Calculated properties

Formula, Space group, Case, observed, Method, Remark, Result
CdMgPbS4Zn, "I-4, no. 82", on the lattice of MgCdZnHgS4, -, DFT-HSE06, -, ⟨d_NN⟩ 2.396 Å; average nearest-neighbor distance at the 4-coordinate Pb site 2.758 Å
copper indium selenide (CuInSe2), "R-3m, no. 166", -, -, mBEEF, -, DOS within ~0.2 eV of E_F 0.456 states/eV per atom; avg. Fermi velocity v_F 4.328 10⁵ m/s
dicalcium stannate (Ca2SnO4), "Pbam, no. 55", +3% biaxial strain in the (010) plane, unstrained Ca2SnO4 (Pbam): volume 13.02 Å³/atom (diffraction), DFT-r2SCAN, -, average volume per atom 14 A^3/atom
C2N2NbTi3, "R-3m, no. 166", on the lattice of Zr3NbC2N2, -, DFT-PBEsol, -, DOS within ~0.2 eV of E_F 0.471 states/eV per atom
CuTa, "Pm-3m, no. 221", -, -, DFT-HSE06, -, calculated energy band gap 0.0 eV
Hg2K2SSeTe, "Cm, no. 8", -, -, MACE-MPA-0 (machine-learned potential), -, G_H 3.47 GPa; E_VRH 9.62 GPa; Poisson's ratio (Voigt–Reuss–Hill average) 0.387; longitudinal sound velocity v_l (polycrystalline) 1.935 km/s; aggregate shear-wave velocity V_S 0.830 km/s; elastic-constant Debye temperature T_D 86.33 K
C14H30Cl2N4O8, "P1, no. 1", at 1 GPa, -, rVV10, -, lowest optical-branch frequency at the BZ center (negative for an imaginary mode) 34.28 cm^-1
Cl4Cs2I2W, "I4/mmm, no. 139", -, -, DFT-r2SCAN, -, average volume per atom 35 A^3/atom
Co2GeRuSi2, "Amm2, no. 38", -, -, RPA@PBEsol, doubtful: it includes the strain energy of another functional's geometry, formation energy from the elements -0.2 eV atom⁻¹
Ag2S3, "R-3m, no. 166", at 5 GPa, -, r2SCAN+D3(BJ), -, DOS within ~0.2 eV of E_F 0.402 states/eV per atom
Zr2Ru3PtSi2Ge, Amm2, -, -, DFT-HSE06, -, formation energy from the elements -0.9 eV atom⁻¹
Ge2S2SnTe, "P3m1, no. 156", -, -, PET-MAD-S 1.6 (machine-learned potential), -, formation energy from the elements -0.2 eV atom⁻¹